1. SnGeSeTe (R3m): HSE06@PBE theoretical Eg (direct) 0.270 eV
2. SSeSn2 (P2_1/m), atomically thin sheet, number of layers: 1: rev-vdW-DF2 ionization energy 4.59 eV
3. Ga2NP(11-20) slab (R3m), d_slab = 3.5 Å: PBE+D4 (remark: doubtful: it includes the strain energy of another functional's geometry) E_surf 0.73 J/m2
4. Bi4S3Se2Te (Cm): HSE (remark: doubtful: it includes the strain energy of another functional's geometry) ΔH_mix relative to Bi4Se5Te (C2/m) and Bi4S5Te (C2/m) 2.409 meV/atom
5. BiIn(100) slab (P4/nmm), d_slab = 12.4 Å: GGA-PBEsol (remark: doubtful: it includes the strain energy of another functional's geometry) E_surf 0.53 J/m2
6. F6Li2Pt(001) slab (P4_2/mnm), d_slab = 9.2 Å: rSCAN (remark: doubtful: it includes the strain energy of another functional's geometry) E_surf 0.39 J/m2
7. AsBaFe2P(100) slab (I4mm), d_slab = 3.9 Å: SevenNet-l3i5 (machine-learned potential) E_surf 1.09 J/m2
8. S2Sn (Fd-3m), neutral sulfur-site vacancy (VS), 24-atom simulation cell: GGA-PBEsol average outward relaxation of the first-neighbor shell around the defect 0.076 Å, maximum host-atom displacement 0.484 Å
9. Co2Fe(001) slab (I4/mmm), d_slab = 10.6 Å: GGA-PBEsol E_surf 3.10 J/m2
10. FRb, (001)-oriented slab, ~11 Å thick, outermost Rb replaced by Ag: HSE theoretical Eg (direct) 4.510 eV
11. 2H-WTe2 (P63/mmc), sheet, 4 layers: rev-vdW-DF2 ionization energy 4.80 eV
12. FeNi (R-3m): PET-OMat-S (machine-learned potential) average volume per atom 11.2 A^3/atom; vs measured: FeNi (P4/mmm): volume 11.49 Å³/atom (diffraction)
13. GaLu3O6 (R-3): PBE0 theoretical largest eigenvalue gap in the neighborhood of the Fermi level 6.356 eV, theoretical gap between the highest occupied and lowest unoccupied levels 6.356 eV
14. In4N12Sc7Y (I4mm): r²SCAN ΔH_mix relative to Sc2InN3 (P4/mmm) and Y2InN3 (P4/mmm) 15.49 meV/atom
15. BiMg2(010) slab (Amm2), d_slab = 3.5 Å: GGA-PBEsol mean NN distance 2.924 Å, separation of the film's two opposite outermost atomic planes 3.963 Å, minimum interatomic distance 2.873 Å
16. zincblende CSi(110) slab, H-terminated 15.5 Å slab: PBEsol+D3 electron affinity 3.46 eV
17. CrTaO4 (I41md), (110) surface, 4.7 Å film: GGA-PBE ionization energy 6.10 eV
18. CHfNZr (R3m), neutral hafnium-site vacancy (VHf), 28-atom simulation cell: GGA-PBEsol average outward relaxation of the first-neighbor shell around the defect 0.129 Å, maximum host-atom displacement 0.148 Å
19. GeN4SiSn (Cc): PET-OMAD-S (machine-learned potential) incompressibility 181 GPa
20. ilmenite NaSbO3 (R-3): PBE+D3(BJ) theoretical Eg (direct) 2.703 eV; vs measured: band gap 3.6 eV (ilmenite)
21. HfS4Sn(110) slab (Imma), d_slab = 5.2 Å: GGA-PBE electron affinity 4.86 eV
22. NW(10-10) slab (P6_3mc), d_slab = 10.0 Å: RPBE density of states within about 0.4 eV of the Fermi energy 0.603 states/eV per atom
23. Bi4O4SeTe (Cmmm): MACE-MPA-0 (machine-learned potential) ΔHf -1.06 eV atom⁻¹
24. rutile O2Sn (P4_2/mnm), substitutional nitrogen impurity at the oxygen site (NO), +3% equibiaxial strain parallel to (001), N doping level 6.25%: LDA theoretical largest eigenvalue gap in the neighborhood of the Fermi level 0.559 eV, theoretical gap between the highest occupied and lowest unoccupied levels 0.559 eV; vs measured: O2Sn (P42/mnm): band gap 3.7 eV (n-type)
25. marcasite FeS2 (Pnnm), neutral Fe vacancy, 24-atom cell: r²SCAN average outward relaxation of the first-neighbor shell around the defect 0.059 Å, maximum host-atom displacement 0.086 Å
26. CaPd2Ge2 (I4/mmm), (100) surface, 6.5 Å film: r²SCAN density of states within about 0.2 eV of the Fermi energy 0.512 states/eV per atom
27. HfN3Ti2(001) slab (Immm), d_slab = 9.3 Å: GGA-PBE theoretical VBM–CBM gap 0.00 eV
28. Al2S3 (R-3c), neutral sulfur-site vacancy (VS), aluminum-rich, 30 atoms/cell: optB86b-vdW (remark: doubtful: it includes the strain energy of another functional's geometry) formation enthalpy 1.85 eV
29. GaAl5P3As3 (P3m1), neutral P-on-As antisite (site 2 of 3), 48-atom cell, from the pure elements: GGA-PBEsol (remark: doubtful: it includes the strain energy of another functional's geometry) formation enthalpy -0.29 eV
30. TiAl (Pmmm): MACE-MPA-0 (machine-learned potential) average volume per atom 16.6 A^3/atom
31. Hg2SeTe (R3m), (11-20) surface, 9.0 Å film: GGA-PBE (remark: doubtful: it includes the strain energy of another functional's geometry) E_surf 0.08 J/m2
32. Al4Ir2Pt (C2/m): GGA-PBE ΔHf -0.58 eV atom⁻¹